tantalum monophosphide (space group P63/mmc) by DFT (PBEsol) => phonon-limited resistivity at 300 K 28.1 μΩ cm; vs experimental value: TaP (I41md): resistivity 77.98 μΩ cm (single crystal, in the basal plane, 300 K, dc transport in a PPMS)
rock-salt lanthanum monotelluride by DFT (r2SCAN) => phonon-limited resistivity at 300 K 30.3 μΩ cm; vs experimental value: resistivity 50 μΩ cm (NaCl type)
hcp elemental potassium by DFT (PBEsol) => phonon-limited resistivity at 300 K 5.4 μΩ cm; vs experimental value: K (Im-3m): resistivity 7.39 μΩ cm (polycrystal, 298 K)
rock-salt tantalum(IV) carbide (space group Fm-3m), at 10 GPa by DFT (PBEsol) => phonon-limited resistivity at 300 K 13.0 μΩ cm; vs experimental value: TaC (cubic face-centered, Fm-3m) at ambient pressure: resistivity 24 μΩ cm
Al (space group Fm-3m), +2% uniaxial strain along [001], other dimensions held by DFT (PBEsol) => phonon-limited resistivity at 300 K 2.5 μΩ cm; vs experimental value: unstrained Al (fcc, Fm-3m): resistivity 2.7 μΩ cm (298 K)
C2HfTa (space group P4/nmm), 2 + 2 superlattice by DFT (PBEsol) => phonon-limited resistivity at 300 K 23.7 μΩ cm
Li3Ga2 (space group R-3m), +3.6% shear strain between [0001] and [11-20] by DFT (PBEsol) => phonon-limited resistivity at 300 K 11.7 μΩ cm
4H-metallic silver (space group P63/mmc) by DFT (PBEsol) => phonon-limited resistivity at 300 K 1.8 μΩ cm; vs experimental value: Ag (Fm-3m): resistivity 1.61 μΩ cm (bulk)
Ta2MoN3 (space group P-6) by DFT (PBEsol) => phonon-limited resistivity at 300 K 40.9 μΩ cm
Si4VW (space group Cmmm) by DFT (PBEsol) => phonon-limited resistivity at 300 K 13.5 μΩ cm
ZrAl3 (space group Pm-3m), on the lattice of ZrIr3 by DFT (PBEsol) => phonon-limited resistivity at 300 K 6.5 μΩ cm; vs experimental value: unstrained ZrAl3 (I4/mmm): resistivity 17 μΩ cm (293 K)
CNNbV (space group P3m1) by DFT (PBEsol) => phonon-limited resistivity at 300 K 24.7 μΩ cm
hexagonal titanium diboride, at 1.5 GPa by DFT (PBEsol) => phonon-limited resistivity at 300 K 6.3 μΩ cm; vs experimental value: TiB2 (P6/mmm) at ambient pressure: resistivity 7.4 μΩ cm (polycrystal, 99% dense, 298 K, four-point ac impedance)
dhcp gold by DFT (r2SCAN) => phonon-limited resistivity at 300 K 3.2 μΩ cm; vs experimental value: Au (Fm-3m): resistivity 2.19 μΩ cm (annealed)
AlB2-type ScB2 (space group P6/mmm), +0.8% biaxial strain in the (10-10) plane by DFT (PBEsol) => phonon-limited resistivity at 300 K 8.2 μΩ cm; vs experimental value: unstrained ScB2 (P6/mmm): resistivity 55 μΩ cm (293 K, approximate, read from a figure)
Zr2HfCN2 (space group P-3m1) by DFT (PBEsol) => phonon-limited resistivity at 300 K 13.8 μΩ cm
RuTaTiW (space group F-43m) by DFT (r2SCAN) => phonon-limited resistivity at 300 K 10.4 μΩ cm
PdPtSn2 (space group P-3m1) by DFT (PBEsol) => phonon-limited resistivity at 300 K 8.7 μΩ cm
rock-salt YS (space group Fm-3m) by DFT (PBEsol) (remark: doubtful) => phonon-limited resistivity at 300 K 19.5 μΩ cm
W (space group Im-3m), -1% biaxial strain in the (001) plane by DFT (PBEsol) => phonon-limited resistivity at 300 K 4.9 μΩ cm; vs experimental value: unstrained W (bcc, Im-3m): resistivity 5.65 μΩ cm (293 K)
B19 WIr (space group Pmma), -0.75% biaxial strain in the (001) plane by DFT (PBEsol) => phonon-limited resistivity at 300 K 10.0 μΩ cm
ordered Ti0.5Hf0.5C (space group P4/mmm) by DFT (r2SCAN) => phonon-limited resistivity at 300 K 18.4 μΩ cm
hcp Ca (space group P63/mmc), started as Cmcm by DFT (PBEsol) => phonon-limited resistivity at 300 K 8.8 μΩ cm; vs experimental value: Ca (Fm-3m): resistivity 3.42 μΩ cm (under normal conditions)
Heusler TiRu2Al (space group Fm-3m) by DFT (PBEsol) => phonon-limited resistivity at 300 K 22.1 μΩ cm
CdTi (space group P4/nmm) by DFT (PBEsol) => phonon-limited resistivity at 300 K 22.5 μΩ cm
Cu2InSn (space group P-6m2), on the lattice of AgCu2Sn by DFT (PBEsol) => phonon-limited resistivity at 300 K 5.5 μΩ cm
rock-salt hafnium(III) nitride, at 1.5 GPa by DFT (PBEsol) => phonon-limited resistivity at 300 K 10.9 μΩ cm; vs experimental value: HfN (Fm-3m) at ambient pressure: resistivity 33 μΩ cm (295 K, handbook value)
osmium(IV) oxide (space group P42/mnm), at 5 GPa by DFT (PBEsol) => phonon-limited resistivity at 300 K 28.4 μΩ cm; vs experimental value: OsO2 (P42/mnm) at ambient pressure: resistivity 16 μΩ cm (single crystal, 295 K)
HfN3Ti2 (space group I4/mmm) by DFT (PBEsol) => phonon-limited resistivity at 300 K 24.1 μΩ cm
AlB2-type ZrB2 (space group P6/mmm), +1% biaxial strain in the (10-10) plane by DFT (PBEsol) => phonon-limited resistivity at 300 K 5.2 μΩ cm; vs experimental value: unstrained ZrB2 (P6/mmm): resistivity 9.2 μΩ cm (298 K)
rock-salt scandium monophosphide by DFT (r2SCAN) => phonon-limited resistivity at 300 K 15.3 μΩ cm
AlCTi2 MAX phase by DFT (PBEsol) => phonon-limited resistivity at 300 K 11.2 μΩ cm; vs experimental value: resistivity 22.6 μΩ cm (298 K, electrical conductivity)